DFT results

At the PET-OMAD-S (machine-learned potential) level, Mo2PbSrO8 (I-4) shows a Hill-averaged shear modulus GH of 28.22 GPa, a VRH-averaged elastic modulus E of 74.53 GPa, a highest zone-center phonon frequency of the computed cell of 859.8 cm⁻¹, a mixing energy relative to SrMoO4 and PbMoO4 in the I41/a structure of -0.641 meV per atom, a Poisson's ratio from the Hill-averaged bulk and shear moduli of 0.321 and a longitudinal wave velocity of the polycrystalline aggregate of 4.276 km s⁻¹. At the PET-OMAD-S (machine-learned potential) level, ordered Mg0.5Cd0.5GeO3 (R3) shows a Hill-averaged shear modulus GH of 73.27 GPa, a VRH-averaged elastic modulus E of 191.3 GPa, a highest zone-center phonon frequency of the computed cell of 675.1 cm⁻¹, a mixing energy relative to CdGeO3 and MgGeO3 in the R-3 structure of 12.35 meV per atom, a Poisson's ratio from the Hill-averaged bulk and shear moduli of 0.305 and a longitudinal wave velocity of the polycrystalline aggregate of 6.625 km s⁻¹. According to PET-OMAD-S (machine-learned potential), NaHF2 (R-3m) has a Hill-averaged shear modulus GH of 11.34 GPa, a VRH-averaged elastic modulus E of 30.34 GPa, a C11 of 40.84 GPa, a C12 of 14.86 GPa, a C13 of 26.88 GPa and a C33 of 92.38 GPa. According to PET-OMAD-S (machine-learned potential), ordered Cd0.5Zn0.5S0.5Se0.5 (P3m1) (keeping the HgZnSSe lattice) has a Hill-averaged shear modulus GH of 21.59 GPa, a VRH-averaged elastic modulus E of 57.49 GPa, a C11 of 82.18 GPa, a C12 of 42.57 GPa, a C13 of 38.25 GPa and a C33 of 110.9 GPa. At the PET-OMAD-S (machine-learned potential) level, half-Heusler RuNbSb shows a Hill-averaged shear modulus GH of 61.15 GPa, a VRH-averaged elastic modulus E of 163.6 GPa, a C11 of 251.7 GPa, a C12 of 125.3 GPa, a C44 of 59.84 GPa and a highest zone-center phonon frequency of the computed cell of 233.6 cm⁻¹. At the MACE-MPA-0 (machine-learned potential) level, NbTa2N3 (P-6) shows a Hill-averaged shear modulus GH of 99.39 GPa, a VRH-averaged elastic modulus E of 273.1 GPa, a C11 of 485.8 GPa, a C12 of 319.5 GPa, a C13 of 266.5 GPa and a C33 of 581.8 GPa. According to PET-OMAD-S (machine-learned potential), ZB GaAs has a Hill-averaged shear modulus GH of 37.59 GPa, a VRH-averaged elastic modulus E of 94.23 GPa, a C11 of 97.14 GPa, a C12 of 46.94 GPa, a C44 of 49.27 GPa and a Poisson's ratio from the Hill-averaged bulk and shear moduli of 0.253. As measured, GaAs (F-43m) has a shear modulus of 46.6 GPa, a Young's modulus of 120 GPa (zincblende), a C11 of 118.8 GPa (zinc blende), a C12 of 53.8 GPa (zinc blende, 300 K), a C44 of 59.4 GPa (zinc blende, 300 K) and a Poisson's ratio of 0.24. At the PET-OMAD-S (machine-learned potential) level, TiHf2C2N (P3m1) shows a Hill-averaged shear modulus GH of 172.9 GPa, a VRH-averaged elastic modulus E of 418.1 GPa, a C11 of 463.6 GPa, a C12 of 121.1 GPa, a C13 of 136.7 GPa and a C33 of 438.9 GPa. At the PET-OMAD-S (machine-learned potential) level, cubic Li2S (under 15 GPa) shows a Hill-averaged shear modulus GH of 49.02 GPa, a VRH-averaged elastic modulus E of 123.7 GPa, a C11 of 143.6 GPa, a C12 of 58.21 GPa, a C44 of 53.74 GPa and a Poisson's ratio from the Hill-averaged bulk and shear moduli of 0.262. According to PBEsol, ordered InP0.5As0.5 (I-42d) has a Hill-averaged shear modulus GH of 29.16 GPa, a VRH-averaged elastic modulus E of 75.40 GPa, a C11 of 85.98 GPa, a C12 of 47.92 GPa, a C13 of 48.11 GPa and a C33 of 85.87 GPa. According to LDA, rock-salt PbTe (Fm-3m) (under 3 GPa) has a Hill-averaged shear modulus GH of 33.45 GPa, a VRH-averaged elastic modulus E of 85.19 GPa, a C11 of 175.8 GPa, a C12 of 6.06 GPa and a C44 of 15.83 GPa. When PbTe (Fm-3m) at ambient pressure is measured, the shear modulus is 22.6 GPa, the Young's modulus is 56.9 GPa, the C12 is 7.64 GPa (single crystal, 303.2 K) and the C44 is 14.9 GPa (at 10 K). When PbTe (altaite, Fm-3m) at ambient pressure is measured, the C11 is 107.2 GPa (298 K). According to GFN1-xTB (tight binding), AgCu3Br4 (Pm-3m) has a Hill-averaged shear modulus GH of 17.34 GPa, a VRH-averaged elastic modulus E of 47.77 GPa, a highest zone-center phonon frequency of the computed cell of 178.8 cm⁻¹, a Poisson's ratio from the Hill-averaged bulk and shear moduli of 0.377, a longitudinal wave velocity of the polycrystalline aggregate of 3.828 km s⁻¹ and a polycrystalline shear wave velocity of 1.699 km s⁻¹. At the PBEsol level, NbRuCN (R3m) shows a Hill-averaged shear modulus GH of 74.28 GPa, a VRH-averaged elastic modulus E of 204.1 GPa, a C11 of 593.9 GPa, a C12 of 222.8 GPa, a C13 of 166.2 GPa and a C33 of 298.5 GPa. According to PET-OMAD-S+D3(BJ) (machine-learned potential), Al2GaAs2Sb (I-4m2) has a Hill-averaged shear modulus GH of 32.25 GPa, a VRH-averaged elastic modulus E of 82.84 GPa, a C11 of 111.8 GPa, a C12 of 28.19 GPa, a C13 of 50.72 GPa and a C33 of 93.35 GPa. At the PET-OMAD-S (machine-learned potential) level, FeSi-type RuSi shows a Hill-averaged shear modulus GH of 90.85 GPa, a VRH-averaged elastic modulus E of 237.1 GPa, a C11 of 284.4 GPa, a C12 of 161.2 GPa, a C44 of 117.9 GPa and a Poisson's ratio from the Hill-averaged bulk and shear moduli of 0.305. According to PET-OMAD-S (machine-learned potential), ScZr2B6 (R-3m) has a Hill-averaged shear modulus GH of 200.7 GPa, a VRH-averaged elastic modulus E of 457.6 GPa, a highest zone-center phonon frequency of the computed cell of 764.2 cm⁻¹, a mixing energy relative to ZrB2 and ScB2 in the P6/mmm structure of -20.03 meV per atom, a Poisson's ratio from the Hill-averaged bulk and shear moduli of 0.140 and a longitudinal wave velocity of the polycrystalline aggregate of 9.424 km s⁻¹.